Task: estimate the r2SCAN+U result for Fe2(SO4)2(OH)·H2O (space group P1, No. 1).
Answer: calculated least direct gap 2.24 eV

Task: estimate the r2SCAN result for BaNi2AsP (space group P4/nmm, No. 129).
Answer: shear modulus 34 GPa and Young's modulus 89 GPa

Q: What does r2SCAN give for TeOF2 (space group P21)?
A: The magnetic moment is 0.00 μB/atom.

Q: What does r2SCAN+D4 give for NbTeBr2Cl (space group P2/c)?
A: The density is 4.68 g/cm³ and the energy above competing phases is 11 meV/atom.

Task: estimate the r2SCAN+rVV10 result for BaSiP2 (space group C2/c, No. 15).
Answer: volume 26.3 Å³/atom

Task: estimate the r2SCAN+U result for CoTaO4 (space group Cmm2, No. 35).
Answer: volume 10.3 Å³/atom

Task: estimate the PET-MAD corrected by r2SCAN, by classical dynamics result for BeV2O6 (space group C2/c, No. 15).
Answer: mean linear thermal expansion from 300 to 800 K 25.2 10⁻⁶/K

Q: What does PBE give for betaII-lithium manganese silicate?
A: The volume is 10.8 Å³/atom.
In the lab, Li2MnSiO4 (Pmn21) shows a volume of 10.52 Å³/atom (295 K, diffraction).

Q: What does r2SCAN give for Li6NbPS8 (space group P-42m, No. 111)?
A: The calculated band gap is 2.40 eV.

Q: What does r2SCAN+U give for CaAgVO4 (space group Imma, No. 74)?
A: The formation energy is -2.31 eV/atom.

Q: What does r2SCAN give for Ba3MgSb2O9 (space group P63/mmc)?
A: The density is 6.36 g/cm³, the energy above competing phases is -65 meV/atom and the cohesive energy is 5.10 eV/atom.

Q: What does HSEsol give for BaMg5As4 (space group I-4m2, No. 119)?
A: The magnetic moment is 0.00 μB/atom.

Task: estimate the r2SCAN result for Th(SO4)(SeO4) (space group I-4m2, No. 119).
Answer: density 5.10 g/cm³ and cohesive energy 5.00 eV/atom

Q: What does PBE give for EuCo2As2 (space group I4/mmm, No. 139)?
A: The density is 8.20 g/cm³, the energy above competing phases is -59 meV/atom, the cohesive energy is 4.25 eV/atom and the states at Fermi level is 0.81 per eV per atom.

Task: estimate the r2SCAN+U result for Mn2FeRuO6 (space group R3, No. 146).
Answer: density 5.64 g/cm³ and energy above competing phases 71 meV/atom

Q: What does vdW-DF3-opt2 give for Na2CuAlP2 (space group Ibam, No. 72)?
A: The volume is 17.9 Å³/atom.

Q: What does r2SCAN give for RbMn2(PO4)2 (space group P-1)?
A: The magnetic moment is 0.00 μB/atom.

Task: estimate the HSEsol result for aluminum phosphide (space group Cmc21, No. 36).
Answer: calculated band gap 2.50 eV
In the lab, AlP (zincblende, F-43m) shows a band gap of 2.43 eV (300 K, indirect).

Q: What does HSE06 give for PaOF3 (space group R32, No. 155)?
A: The calculated least direct gap is 5.58 eV.

Q: What does r2SCAN+rVV10 give for CsAu(CN)2 (space group R-3m, No. 166)?
A: The volume is 23.6 Å³/atom.

Q: What does r2SCAN give for B2 VMn (non-spin-polarized)?
A: The formation energy is -0.14 eV/atom.

Task: estimate the r2SCAN result for Zr3Nb2BeGe3 (space group P63/mcm, No. 193).
Answer: magnetic moment 0.00 μB/atom

Q: What does r2SCAN+U+rVV10 give for SrMnI4 (space group I41/a, No. 88)?
A: The calculated least direct gap is 3.61 eV.

Q: What does r2SCANh give for perovskite FeTiO3 (space group Pnma)?
A: The volume is 9.8 Å³/atom.
In experiments on FeTiO3 (R-3), the volume is 10.53 Å³/atom (diffraction).

Task: estimate the PBE result for AgYS2 (space group I41md, No. 109).
Answer: density 4.87 g/cm³, energy above competing phases 29 meV/atom and cohesive energy 4.54 eV/atom

Task: estimate the r2SCAN result for Li8CeC (space group I4/mmm).
Answer: density 1.70 g/cm³, energy above competing phases 76 meV/atom, cohesive energy 2.41 eV/atom and states at Fermi level 0.53 per eV per atom

Task: estimate the HSE06 result for Rb3AuS2 (space group R-3c, No. 167).
Answer: calculated least direct gap 3.32 eV

Task: estimate the HSE06 result for YAuTe2 (space group P-421m, No. 113).
Answer: calculated band gap 0.85 eV

Q: What does rev-vdW-DF2 give for PbBiSe2I (space group R3m)?
A: The magnetic moment is 0.00 μB/atom.

Task: estimate the HSE06 result for AgAl3Te5 (space group P1).
Answer: volume 31.4 Å³/atom

Task: estimate the HSE06 result for Hg3Re2O8S2 (space group C2/c, No. 15).
Answer: calculated band gap 4.70 eV

Q: What does r2SCAN+rVV10 give for Fe3Co3Ge2 (space group P-4m2, No. 115)?
A: The volume is 11.4 Å³/atom.